DFT results

SrAl2O4 (space group P21)
functional: r2SCANh
calculated minimum direct band gap: 5.88 eV
lab value: band gap 6.5 eV

tetragonal K2ZnSn2Se6 (space group P4/ncc), r2SCAN+rVV10 optimized structure
functional: PBE0
calculated minimum direct band gap: 3.24 eV

Ba2InSbSe5 (space group Cmc21), on the r2SCAN+rVV10 structure
functional: r2SCANh
calculated minimum direct band gap: 2.12 eV

LiGaS2 (space group Pna21)
functional: HSE06+D3
calculated minimum direct band gap: 4.43 eV
lab value: band gap 4.15 eV